DFT results

crystal & symmetry & case & functional & result & measured \\
\hline
CuSn$_{4}$AuBi$_{4}$ & C2, No. 5 & +1.6% biaxial strain in the (001) plane & SevenNet-0 (machine-learned potential) & average volume per atom 28.4 Å^3/atom & - \\
W$_{2}$MoS$_{9}$ & Cmmm, No. 65 & - & PET-OMAD-S (machine-learned potential) & Voigt–Reuss–Hill shear modulus 34.82 GPa; modulus of elasticity (Hill average) 90.21 GPa & - \\
rock-salt PbTe & Fm-3m & - & PBEsol & theoretical minimum direct band gap 0.652 eV & smallest direct gap 0.32 eV (rocksalt, 300 K, direct) \\
β-Fe2PO5 & I41/amd & +1.6% uniaxial strain along [001] & MACE-MPA-0 (machine-learned potential) & average volume per atom 11.7 Å^3/atom & unstrained Fe2PO5 (I41/amd): volume 11.13 Å³/atom (17 K, diffraction) \\
PbF2 & Fm-3m & - & PBEsol & lowest optical-branch frequency at the BZ center (negative for an imaginary mode) 122.9 cm⁻¹; average ε$_{∞}$ 3.357; directionally averaged long-wavelength refractive index 1.832; birefringence (n$_{e}$ − n$_{o}$) 0.000 & electronic permittivity 2.9 (fluorite, approximate value), refractive index 1.7611 (at 632.8 nm, 293 K, prism refractometer) \\
CuAlSi$_{2}$O$_{6}$ & C2/c, No. 15 & - & MACE-MPA-0 (machine-learned potential) & lowest optical-branch frequency at the BZ center (negative for an imaginary mode) 26.11 cm⁻¹ & - \\
elemental selenium & P3$_{1}$21, No. 152 & +2.4% shear strain between [0001] and [11-20] & HSE06@PBE & theoretical energy band gap 0.93 eV & unstrained Se (trigonal, P3121): band gap 1.87 eV \\
NaSbTe$_{2}$ & R$\bar{3}$m, No. 166 & +3.6% uniaxial strain along [0001] & GLLB-SC & conduction-band effective mass 0.17 m_0 & - \\
Pb$_{3}$Sn$_{2}$S$_{5}$ & C2/m, No. 12 & - & r²SCAN & formation energy per atom -0.56 eV per atom & - \\
Ge$_{5}$Si$_{3}$ & Cm, No. 8 & +3% biaxial strain in the (001) plane, other dimensions held & PET-MAD-S 1.6 (machine-learned potential) & strain energy per atom 20.46 meV/atom; mean in-plane stress (negative in compression) 4.673 GPa & - \\
ZrPtS$_{4}$ & C2/m, No. 12 & +1.5% biaxial strain in the (100) plane, other dimensions held & optB88-vdW & theoretical energy band gap 0.40 eV & - \\
Ga$_{5}$P$_{4}$As & R3m, No. 160 & - & SevenNet-l3i5+D3(BJ) (machine-learned potential) & average volume per atom 20.6 Å^3/atom & - \\
BaSrHf2O6 & P4/mmm & at 12 GPa & HSE06 & theoretical energy band gap 5.34 eV & - \\
CrMoO$_{6}$ & - & two-dimensional crystal, +1% biaxial strain in its plane & PBEsol & theoretical energy band gap 1.23 eV & - \\
Ru2IrNiSi8 & R3m & - & r²SCAN & density of states within about 0.4 eV of the Fermi energy 0.348 states/eV per atom & - \\
BaPbTi$_{2}$O$_{6}$ & Amm2, No. 38 & - & PBEsol & hole effective mass (harmonic mean over directions) 0.732 m_0 & - \\